* Sc8As4S3 (space group C2/m), In atom occupying a Sc lattice site (InSc) (next to 3 As and 2 S), 6.25% In substitution: r2SCAN unit cell dimension a 10.69 Å, lattice constant b 10.63 Å, cell parameter along the c axis 7.556 Å, ⟨d⟩ from the doped site to its 5 NNs 2.966 Å, per-atom volume change ΔV/V_0 1.518 %
* In2Al3BAs6 (space group Cm), Si substituting for In (site 2 of 2), 1 in 6: r2SCAN unit cell dimension a 13.25 Å, lattice constant b 4.006 Å, cell parameter along the c axis 11.31 Å, ⟨d⟩ from the doped site to its 4 NNs 2.397 Å, per-atom volume change ΔV/V_0 -1.681 %
* Mg2Hg2ZnS5 (space group Cm), As substituting for S (next to 2 Hg, 1 Mg and 1 Zn), 1 in 15: r2SCAN unit cell dimension a 13.43 Å, lattice constant b 3.996 Å, cell parameter along the c axis 9.945 Å, ⟨d⟩ from the doped site to its 4 NNs 2.521 Å, per-atom volume change ΔV/V_0 0.834 %
* UO2Br (space group Cmcm): rVV10 unit cell dimension a 4.169 Å, lattice constant b 20.17 Å, cell parameter along the c axis 4.023 Å, density 6.869 g/cm3, mean nearest-neighbour (NN) spacing 2.335 Å, average interlayer distance d 10.09 Å [observed: a = 4.106, b = 20.2, c = 3.98 Å (diffraction, on the paper's own axes)]
* Mn2Au9Ag (space group P4/mmm), Pd substituting for Au (site 4 of 4), 1 in 18: PBEsol (remark: not the ground state) unit cell dimension a 4.066 Å, cell parameter along the c axis 11.96 Å, ⟨d⟩ from the doped site to its 12 NNs 2.837 Å, per-atom volume change ΔV/V_0 -0.797 %
* Ti2VO6 (titanium vanadium oxide) (space group C222), Cr atom occupying a vanadium lattice site (Cr_V), substituted fraction x = 1/4: r2SCAN unit cell dimension a 5.650 Å, lattice constant b 9.807 Å, cell parameter along the c axis 6.245 Å, ⟨d⟩ from the doped site to its 4 NNs 1.746 Å, per-atom volume change ΔV/V_0 -0.584 %
* Ir5Mg2B2As (space group P4/mbm): r2SCAN unit cell dimension a 9.399 Å, cell parameter along the c axis 2.955 Å
* K-Mg-Bi compound KMg4Bi3 (space group R-3m): r2SCAN unit cell dimension a 4.819 Å, cell parameter along the c axis 38.29 Å, density 4.937 g/cm3, mean nearest-neighbour (NN) spacing 2.960 Å, average distance from Mg to its 4 nearest neighbors 2.981 Å
* Fe-Ni-Zn compound FeNiZn2 (space group P4/mmm): r2SCAN unit cell dimension a 2.615 Å, cell parameter along the c axis 7.090 Å, density 8.404 g/cm3, mean nearest-neighbour (NN) spacing 2.524 Å, minimum nearest-neighbour distance 2.493 Å
* BaScAuS3 (barium scandium gold sulfide) (space group P21/m): r2SCAN unit cell dimension a 8.078 Å, lattice constant b 3.964 Å, cell parameter along the c axis 9.139 Å
* Zr3YC2S2 (space group P3m1), N atom occupying a C lattice site (NC) (next to 6 Zr), substituted fraction x = 1/8: r2SCAN unit cell dimension a 3.476 Å, cell parameter along the c axis 12.39 Å, ⟨d⟩ from the doped site to its 6 NNs 2.346 Å, per-atom volume change ΔV/V_0 -0.531 %
* γ-Ti3O5 (space group C2/c), Cd substituting for Ti (site 1 of 2), 1 in 12: r2SCAN unit cell dimension a 10.09 Å, lattice constant b 5.131 Å, cell parameter along the c axis 7.188 Å, ⟨d⟩ from the doped site to its 6 NNs 2.238 Å, per-atom volume change ΔV/V_0 2.416 %
* wurtz-stannite HgCu2SiSe4, Ti atom occupying a Hg lattice site (TiHg), substituted fraction x = 1/4: r2SCAN unit cell dimension a 8.038 Å, lattice constant b 6.796 Å, cell parameter along the c axis 6.567 Å, ⟨d⟩ from the doped site to its 4 NNs 2.606 Å, per-atom volume change ΔV/V_0 -0.479 %
* antiperovskite Co3MgC (space group Pm-3m), Cu atom occupying a Mg lattice site (CuMg), 25% Cu substitution: PBEsol unit cell dimension a 3.715 Å, ⟨d⟩ from the doped site to its 12 NNs 2.590 Å, per-atom volume change ΔV/V_0 -1.033 %
* Ag-Cu-Au compound Ag5CuAu (space group P2/m): PBEsol (remark: doubtful: the k-mesh, or the interpolation on it, may be too coarse) unit cell dimension a 4.892 Å, lattice constant b 2.826 Å
* Ga-Al compound Ga8Al3 (space group C2/m): PBEsol unit cell dimension a 8.902 Å, lattice constant b 3.999 Å, cell parameter along the c axis 11.06 Å
* ordered Ga0.875Al0.125As (space group Fmm2), Si atom occupying a Ga lattice site (SiGa) (site 2 of 3), substituted fraction x = 1/14: r2SCAN unit cell dimension a 8.073 Å, lattice constant b 16.05 Å, cell parameter along the c axis 11.32 Å, ⟨d⟩ from the doped site to its 4 NNs 2.402 Å, per-atom volume change ΔV/V_0 0.676 %
* Sc-Zr-Al compound ScZrAl (space group I4mm): r2SCAN unit cell dimension a 3.186 Å, cell parameter along the c axis 12.39 Å
* TaHf3S7Se (space group P3m1): r²SCAN+D3(BJ) unit cell dimension a 3.580 Å, cell parameter along the c axis 23.69 Å
* A15 Mo3Ge (space group Pm-3n), Hf substituting for Mo, 1 in 24: r2SCAN unit cell dimension a 4.950 Å, ⟨d⟩ from the doped site to its 14 NNs 2.896 Å, per-atom volume change ΔV/V_0 0.930 %
* chalcopyrite AlCuTe2, Ga atom occupying a Cu lattice site (GaCu), substituted fraction x = 1/10: r2SCAN unit cell dimension a 6.100 Å, cell parameter along the c axis 12.07 Å, ⟨d⟩ from the doped site to its 4 NNs 2.958 Å, per-atom volume change ΔV/V_0 2.525 %
* Gd2Ti2O7 (gadolinium titanium oxide) (space group Fd-3m), N atom occupying an O lattice site (NO) (next to 4 Gd), substituted fraction x = 1/28: PBEsol unit cell dimension a 10.12 Å, ⟨d⟩ from the doped site to its 4 NNs 2.184 Å, per-atom volume change ΔV/V_0 0.003 %
* Cs2NbBr2I4 (space group I4/mmm), Fe substituting for Nb, 1 in 4: r2SCAN unit cell dimension a 8.268 Å, cell parameter along the c axis 11.05 Å, ⟨d⟩ from the doped site to its 6 NNs 2.738 Å, per-atom volume change ΔV/V_0 0.575 %
* TaSnS3Se (space group P3m1), Pb substituting for Sn, 1 in 4: r²SCAN+D3(BJ) unit cell dimension a 3.566 Å, cell parameter along the c axis 11.99 Å, ⟨d⟩ from the doped site to its 6 NNs 2.632 Å, per-atom volume change ΔV/V_0 1.043 %
* Li7TaO6 (space group R3), Se substituting for O (6-fold site), 1 in 24: HSE06 unit cell dimension a 5.556 Å, cell parameter along the c axis 14.73 Å, ⟨d⟩ from the doped site to its 6 NNs 2.382 Å, per-atom volume change ΔV/V_0 4.368 %
* La-Cu-Ga compound LaCu4Ga6 (space group P-6m2), Cd atom occupying a Ga lattice site (CdGa) (12-fold site), substituted fraction x = 1/18: r2SCAN unit cell dimension a 7.102 Å, cell parameter along the c axis 4.092 Å, ⟨d⟩ from the doped site to its 12 NNs 2.908 Å, per-atom volume change ΔV/V_0 1.049 %
* ordered In0.5Ga0.5S0.25Se0.75 (space group P3m1), Cl atom occupying a Se lattice site (ClSe) (site 4 of 6), 4.17% Cl substitution: rVV10 unit cell dimension a 3.933 Å, cell parameter along the c axis 32.70 Å, ⟨d⟩ from the doped site to its 3 NNs 2.721 Å, per-atom volume change ΔV/V_0 -0.078 %
* ScNbAs (scandium niobium arsenide) (space group P4/nmm): r2SCAN unit cell dimension a 3.856 Å, cell parameter along the c axis 7.451 Å
* ordered Zn2MgIn0.5Ga0.5 (space group P-1): r2SCAN unit cell dimension a 3.236 Å, lattice constant b 4.766 Å, cell parameter along the c axis 5.032 Å, density 5.741 g/cm3, mean nearest-neighbour (NN) spacing 2.728 Å, average distance from Ga to its 12 nearest neighbors 2.911 Å
* Ni-Ag-Cu-Sn compound Ni3Ag7Cu2Sn4 (space group Pm): PBEsol unit cell dimension a 5.630 Å, lattice constant b 4.486 Å, cell parameter along the c axis 10.17 Å
* Ti-Ni-Cu compound TiNi2Cu (space group Pmmn), Mg atom occupying a Ti lattice site (MgTi), substituted fraction x = 1/8: r2SCAN unit cell dimension a 4.181 Å, lattice constant b 5.162 Å, cell parameter along the c axis 4.387 Å, ⟨d⟩ from the doped site to its 12 NNs 2.587 Å, per-atom volume change ΔV/V_0 0.332 %
* NiCu5Al4 (space group Cm): r2SCAN unit cell dimension a 11.69 Å, lattice constant b 4.071 Å, cell parameter along the c axis 6.506 Å, density 6.126 g/cm3, mean nearest-neighbour (NN) spacing 2.410 Å, β angle of the conventional unit cell 122.0 °